compound, space group, case, method, remark, result, experiment
TiCoSi, "Pnma, No. 62", -, DFT (PBE), -, lattice constant a 6.120 Å; lattice constant b 3.712 Å; lattice constant c 6.903 Å; density 5.713 g/cm³; mean distance to the nearest neighbour 2.397 Å; shortest distance between two atoms 2.287 Å, "a = 6.1 Å (powder, Guinier X-ray diffraction, on the paper's own axes)"
MgCdF4, Cmmm, "(100) surface, 3.5 Å film", DFT-LDA, -, ionization energy 7.0 eV, -
trigonal barium disilicide(11-20), "P-3m1, No. 164", 4.1 Å thick film, DFT-LDA, -, work function 3.5 eV, -
Bi2InSbTe6, "Pm, No. 6", "2D form, 2-layer slab", PBE+D3(BJ), -, cleavage energy 0.5 J/m2, -
Mg2SSe, P3m1, "(11-20) surface, 6.2 Å film", HSE06 hybrid DFT, -, calculated smallest direct gap 3.823 eV, -
InGaAlN3(001), "P2_1, No. 4", 9.8 Å thick film, HSE06@PBE, -, calculated band gap 2.9 eV, -
Se, P3121, "neutral Se vacancy, 27-atom cell, from the pure elements", DFT-LDA, doubtful: it includes the strain energy of another functional's geometry, formation energy 1.4 eV, -
CsCl-type LuAu, -, "Zr_Lu defect, 25% Zr-doped", DFT (PBE), -, lattice constant a 3.509 Å; mean distance from the doped site to its 8 nearest neighbours 3.039 Å; change in volume per atom -2.415 %, -